First-principles data

Task: estimate the r2SCAN+rVV10 result for a free-standing 2D crystal of SnPS3 [R-3] (2 monolayers).
Answer: valence band maximum below the vacuum level 5.89 eV

Task: estimate the MS-PBEl result for the point defect Sb_Si in LiNi2Si (lithium nickel silicide) [Fm-3m] (1/8 substitution) (remark: doubtful: it includes the strain energy of another functional's geometry).
Answer: substitution energy E_sub 0.91 eV

Q: What does HSE06 give for the (11-20) face of YbPt2B (ytterbium platinum boride) [P6222] (8.9 Å thick layer) (remark: doubtful: it includes the strain energy of another functional's geometry)?
A: The specific surface energy is 1.54 J m-2.

Q: What does mBEEF give for the (1 0 0) face of SrS3 (strontium sulfide) [P-421m] (10.0 Å thick layer) (remark: doubtful: it includes the strain energy of another functional's geometry)?
A: The specific surface energy is 0.33 J m-2.

Q: What does rev-vdW-DF2 give for the neutral point defect v_Bi in Au3InSbBi [P21/m] (24-atom cell, μi = μi(pure element)) (remark: doubtful: it includes the strain energy of another functional's geometry)?
A: The formation enthalpy is 0.28 eV.

Q: What does HISS give for the point defect Ga_B in ordered Ba0.5Sr0.5Pt4B [P6/mmm] (1/6 substitution)?
A: The DOS near EF (about ±0.4 eV) is 0.341 states/eV per atom.

Q: What does HSE06 give for the (11-20) face of Co2Ni2InSb (cobalt nickel indium antimonide) [P-6m2] (6.4 Å thick layer) (remark: not the ground state)?
A: The DOS near EF (about ±0.2 eV) is 0.186 states/eV per atom, the spin polarization near EF is 6.92 % and the largest local spin magnetic moment μ_spin is 2.070 Bohr magnetons.

Q: What does AM05 give for the point defect Ag_Ca in CaNbO3 (calcium niobium oxide) [R3c] (1/6 substitution) (remark: doubtful: it includes the strain energy of another functional's geometry)?
A: The substitution energy E_sub is 4.13 eV.

Task: estimate the r2SCAN result for a neutral Cu-on-Ga antisite (5-fold site) in La2Cu4Ga3Sn [P-4m2] (30-atom cell).
Answer: DOS near EF (about ±0.4 eV) 0.509 states/eV per atom

Task: estimate the HSEsol result for the (1 0 1) face of Hf2TiSi2 (hafnium titanium silicide) [P4/mbm] (11.3 Å thick layer).
Answer: DOS near EF (about ±0.2 eV) 0.562 states/eV per atom

Task: estimate the SCAN+rVV10 result for the point defect F_O in NiC4N2H8O4 [C2/m] (1/8 substitution) (remark: doubtful).
Answer: calculated width of the largest electronic gap close to EF 1.182 eV

Task: estimate the PBEsol result for NbW4Mo5 intermetallic [P4/mmm].
Answer: C33 509.9 GPa, C44 119.8 GPa, ν_VRH 0.294, speed of sound (longitudinal, polycrystalline) 5.822 km s⁻¹, S-wave velocity of the polycrystalline material 3.143 km s⁻¹ and Debye temperature derived from elastic moduli 417.4 K

Q: What does PBEsol give for the (11-20) face of SrMg2Pt intermetallic [R3m] (6.9 Å thick layer)?
A: The DOS near EF (about ±0.2 eV) is 0.528 states/eV per atom.

Task: estimate the PET-MAD-S 1.6+D3(BJ) (machine-learned potential) result for ordered Al1.5In0.5Se5 [P1].
Answer: ΔEf -0.62 eV per atom

Q: What does PBEsol give for rock-salt PrO?
A: The unit-cell parameter a is 4.911 Å.
In the lab, it shows a = 5.031 Å (powder).

Q: What does PET-OMAD-S (machine-learned potential) give for the (1 0 0) face of SrMgAu5 intermetallic [I-4m2] (3.6 Å thick layer)?
A: The specific surface energy is 1.06 J m-2.

Q: What does r2SCAN+rVV10 give for Ca4H3F5 [P-43m] (remark: doubtful: it includes the strain energy of another functional's geometry)?
A: The ΔEf is -2.93 eV per atom.

Q: What does PBEsol give for ordered Si0.5Sn0.5 [I213]?
A: The average volume per atom is 22.8 Å³/atom.

Task: estimate the HSE06 result for the (001) surface of KHSeO3 [P-1] (11.7 Å film).
Answer: calculated minimum direct band gap 5.883 eV

Task: estimate the N12 result for Sn substituting for Pt (next to 6 Te) in Pt2Te3 [R-3m] (1 in 16).
Answer: DOS near EF (about ±0.4 eV) 0.370 states/eV per atom

Task: estimate the r2SCAN+SOC result for the (1 1 0) face of Ca2MgAu intermetallic [P4/mmm] (5.1 Å thick layer) (remark: doubtful).
Answer: DOS near EF (about ±0.2 eV) 0.798 states/eV per atom

Task: estimate the MACE-MPA-0 (machine-learned potential) result for Ti2TaNb3Mn6 [I4mm].
Answer: K0 226 GPa

Task: estimate the PET-OMat-S (machine-learned potential) result for ordered Cs0.25K0.75HfTe2 [R3m].
Answer: isotropic shear modulus μ (Hill approximation) 17.28 GPa, Hill Young's modulus EH 43.95 GPa, C11 52.66 GPa, C12 17.72 GPa, C13 23.11 GPa and C33 56.89 GPa

Q: What does HSE06 give for the point defect Cd_Ga (site 2 of 2) in MgZrGa6 intermetallic [P4/mmm] (1/24 substitution)?
A: The substitution energy E_sub is 0.40 eV.

Task: estimate the optB86b-vdW result for Sc5GeS4(1 0 0) surface [I4/m] (8.2 Å thick layer).
Answer: WF 3.31 eV

Q: What does HSE06 give for LaPdGeP(1 0 0) surface [P4/nmm] (8.3 Å thick layer)?
A: The DOS near EF (about ±0.2 eV) is 0.324 states/eV per atom.

Q: What does PBEsol give for NiAg7Au4In4 intermetallic [P-43m]?
A: The average volume per atom is 17.4 Å³/atom.

Q: What does HSE12s give for SrInAlGe2 (strontium indium aluminum germanide) [P3m1]?
A: The calculated electronic band gap is 0.00 eV.

Task: estimate the HISS result for Pd2Ni3 intermetallic [Pm] (remark: doubtful: the cells may be in different spin or electronic states, so their differences needn't come from the stated change).
Answer: net spin moment 0.76 Bohr magnetons per atom

Task: estimate the r2SCAN result for the (1 0 0) face of BaMg2AuAg intermetallic [I4mm] (8.9 Å thick layer).
Answer: WF 3.25 eV

Task: estimate the PBEsol result for the neutral point defect H_i in Ga2Al5P4As3 [P1] (28-atom cell, μi = μi(pure element)).
Answer: formation enthalpy 1.66 eV

Task: estimate the r2SCAN result for the (1 1 0) face of SrCd2 intermetallic [Imma] (4.3 Å thick layer) (remark: doubtful).
Answer: DOS near EF (about ±0.2 eV) 0.496 states/eV per atom